Rb2SnF6 in P-3m1, (10-10) surface, 10.7 Å film | DFT (PBE) | conduction band minimum below the vacuum level: 2.23 eV
TiSnO4 in Pmn2_1, (100) facet, 4.6 Å thin film | PBEsol+U | conduction band minimum below the vacuum level: 4.20 eV
Pt4SeS7 in P3m1, freestanding sheet, 2-layer slab | PBE+D3(BJ) (remark: doubtful) | conduction band minimum below the vacuum level: 4.88 eV
fergusonite YNbO4 in C2/c, (010) surface, 10.9 Å film | r²SCAN+D3(BJ)-ATM | conduction band minimum below the vacuum level: 3.46 eV
ZrHfO4 in Pmmn, (010) facet, 7.1 Å thin film | DFT (LDA) | conduction band minimum below the vacuum level: 2.57 eV
HfSnS4, freestanding sheet | LAK | conduction band minimum below the vacuum level: 6.09 eV
CdHgSSe in R3m, (11-20) surface, 8.4 Å film | hybrid DFT (HSE06) | conduction band minimum below the vacuum level: 4.19 eV
hexagonal-diamond Ge in P63/mmc, (0001) surface, 13.2 Å film, hydrogen-capped | hybrid DFT (HSE06) | conduction band minimum below the vacuum level: 3.84 eV
Ca4P2O in I4/mmm, (100) facet, 11.1 Å thin film | hybrid DFT (HSE06) | conduction band minimum below the vacuum level: 2.51 eV
zinc-blende ZnSe in F-43m, (110) surface, 6.0 Å film | PBE0@PBE | conduction band minimum below the vacuum level: 3.12 eV; vs experiment: electron affinity = 4.12 eV ((110) face, photoemission ionisation energy minus band gap)
PbF2, (001)-oriented film, ≈8 Å thick, Pb → Sr substitution at the outermost Pb sites | DFT (PBEsol) | conduction band minimum below the vacuum level: 1.82 eV
TiO2 in Pnma, (001) facet, 4.5 Å thin film | DFT (PBE) | conduction band minimum below the vacuum level: 4.27 eV; vs experiment: TiO2 (phase not stated): electron affinity = 4 eV
Zn5S3Se2 in R3m, (11-20) facet, 7.7 Å thin film | DFT (PBEsol) | conduction band minimum below the vacuum level: 3.62 eV
Mg2SnZnO4 in I4mm, (110) facet, 6.5 Å thin film | DFT (PBEsol) | conduction band minimum below the vacuum level: 2.66 eV
hexagonal ZnTe in P6_3mc, (10-10) facet, 11.3 Å thin film | HSE06@PBE | conduction band minimum below the vacuum level: 3.30 eV; vs experiment: ZnTe (cubic, F-43m): electron affinity = 3.53 eV (298 K)
Al4GeO8 in C2/m, (001) facet, 15.1 Å thin film | DFT (PBE) | conduction band minimum below the vacuum level: 4.62 eV
Mo3Se5Te in Cm, freestanding sheet, 2-layer slab | r²SCAN+D3(BJ) (remark: doubtful) | conduction band minimum below the vacuum level: 3.77 eV
ScInN2 in R-3m, (10-10) facet, 3.7 Å thin film | DFT (PBEsol) | conduction band minimum below the vacuum level: 4.01 eV
Ba3Sc2O6 in I4/mmm, (101) facet, 4.0 Å thin film | DFT (PBEsol) | conduction band minimum below the vacuum level: 1.44 eV
In3P2As in P3m1, (11-20) surface, 8.4 Å film | revTPSS | conduction band minimum below the vacuum level: 3.84 eV
AlAs, (110) facet, 8.1 Å thin film | DFT (PBEsol) | conduction band minimum below the vacuum level: 4.34 eV; vs experiment: AlAs (F-43m): electron affinity = 3.5 eV (300 K)
Ga2AlAs3 in Imm2, (010) surface, 6.0 Å film | HSE06@PBE | conduction band minimum below the vacuum level: 4.77 eV
ScGa2Al3N6 in C2/m, (010) facet, 8.9 Å thin film | PBE0 | conduction band minimum below the vacuum level: 3.93 eV
Li2TiO3 in C2/c, (010) facet, 8.6 Å thin film | revPBE | conduction band minimum below the vacuum level: 4.03 eV